Simulation summary

## PbFI/ZrSeS bilayer
r²SCAN+rVV10 with HSE06 band edges results
remark: this method failed a lab check: barrier for holes
valence band discontinuity ΔEv (positive if higher in ZrSeS): 0.731 eV

## Fm-3m BaF2(111) on Fm-3m Tl2PtCl6(111)
r²SCAN+rVV10 results
work per unit area to separate the interface into two free surfaces: 0.307 J m⁻²
shortest distance across the interface: 2.63 Å
interfacial dipole energy: -0.391 eV

## D019 ZrNi3, compare: elements
LDA results
V0 (LDA): 12.24 Å^3/atom
E_form calculated within the LDA: -0.515 eV atom⁻¹
expt.: volume 13.27 Å³/atom (diffraction)

## CdZnOS [Pca21]
HSE results
calculated smallest valence-to-conduction band separation at the same k-point: 2.41 eV
calculated E_gap with SO coupling: 2.10 eV

## La3S4Br [Pnma]
r²SCAN+rVV10 results
bulk modulus K: 59 GPa

## Pt3Ga gate on a-HfSiO4
r²SCAN results
remark: a learned potential made the glass; this method failed a lab check: effective work function on HfO₂
effective work function: 5.03 eV

## Fm-3m ScSb(100) on Imma Zn2SnO4(010) [spinel (110)]
r²SCAN+rVV10 results
shortest distance across the interface: 1.90 Å
interfacial dipole energy: 0.0793 eV

## Mo(100) deposited on MgAl2O4(110), fit 3
r²SCAN+rVV10 results
remark: this method failed a lab check: work of separation
work per unit area to separate the interface into two free surfaces: 1.88 J m⁻²

## Rb2K2Ge9 [I4mm]
r²SCANh results
calculated smallest valence-to-conduction band separation at the same k-point: 1.92 eV
D_calc: 3.60 g/cm3
formation energy with respect to competing phases: 42 meV atom⁻¹

## P4/nmm SrHCl(001) on Pnma CsPbBr3(010)
r²SCAN+rVV10 with HSE06 band edges results
valence band discontinuity ΔEv (positive if higher in SrHCl): -1.24 eV
conduction band discontinuity ΔEc (positive if higher in SrHCl): 2.13 eV

## Ta(110)/TiO2-ended BaTiO3(001) (cubic perovskite type)
r²SCAN+rVV10 results
interfacial separation: 1.72 Å

## BiI3 on Sb2Te3
r²SCAN+rVV10 results
E_bind: 11.1 meV Å⁻²
interlayer spacing: 3.71 Å
interface dipole potential step: -0.0120 eV